DFT results

Crystal	Symmetry	Case	experiment	Theory	Remark	Result
LiAuP2	Cm	-	-	PBEsol	-	lowest optical-branch frequency at the BZ center (negative for an imaginary mode) 92.45 cm-1
Rh2CuAl2	#156	-	-	optB88-vdW	-	average volume per atom 15.4 Å³/atom
Sc3HfZr2Ni6	#12	+2% equibiaxial strain in (001)	-	PBEsol	-	calculated band-gap energy 0.00 eV
V3Ru	#223	-	-	PBEsol	-	electrical resistivity at 300 K 28.3 μΩ cm
MgB	#166	-	-	HSE03	-	calculated band-gap energy 0.00 eV
Sr2Co2GaGe	P4mm	-	-	PBEsol	-	lowest optical-branch frequency at the BZ center (negative for an imaginary mode) 89.14 cm-1
Sr2RuRhSi2	#115	-	-	PBEsol	-	elastic stiffness c33 15.15 GPa; elastic stiffness c44 29.84 GPa; ħω_p (directional average) 3.210 eV; ωp (basal plane) 3.080 eV; Drude ħω_p (c-axis component) 3.457 eV; direction-averaged ρλ 19.82 10⁻¹⁶ Ω m²
CuAl2O4 spinel	-	-	volume 9.40 Å³/atom (diffraction)	MACE-MPA-0 (machine-learned potential)	-	average volume per atom 9.7 Å³/atom
Li2TlBiI4Br2	#1	-	-	r2SCAN	-	lowest optical-branch frequency at the BZ center (negative for an imaginary mode) 27.14 cm-1; average ε∞ 4.377; n_avg (long-wavelength limit, mean over directions) 2.092
Mg7In	#225	-	-	PBEsol	-	lowest optical-branch frequency at the BZ center (negative for an imaginary mode) 88.07 cm-1; λ 0.334; mean free path of electrons at 300 K 17.12 nm
LiAuH2	#166	ε_[0001] = -3%, uniaxial	-	optB88-vdW	-	calculated band-gap energy 0.71 eV
Sc3In3Al2N8	#10	ε_[010] = -1%, uniaxial	-	HSE06	-	calculated minimum vertical band gap 3.401 eV
V3S2	#139	-	-	rVV10	-	density of states N(E) averaged over approximately EF ± 0.2 eV 0.691 states/eV per atom; Hill-averaged shear modulus GH 47.12 GPa; Young's modulus E in the Hill approximation 117.3 GPa; elastic stiffness c11 299.7 GPa; elastic stiffness c12 76.88 GPa; elastic stiffness c13 16.69 GPa
Ge2S3	#12	-	Ge2S3 (amorphous): shear modulus 10.46 GPa (glass, listed for glass transition range), Poisson's ratio 0.244 (glass)	LDA	-	density of states N(E) averaged over approximately EF ± 0.2 eV 0.364 states/eV per atom; Hill-averaged shear modulus GH 23.09 GPa; Young's modulus E in the Hill approximation 59.89 GPa; VRH Poisson's ratio 0.296
KNaLiAlH6	#216	-	-	SevenNet-l3i5 (machine-learned potential)	-	average volume per atom 11.1 Å³/atom
FeB	#63	-	-	HSE06	doubtful; without LO-TO splitting	top zone-centre optical mode 847 cm-1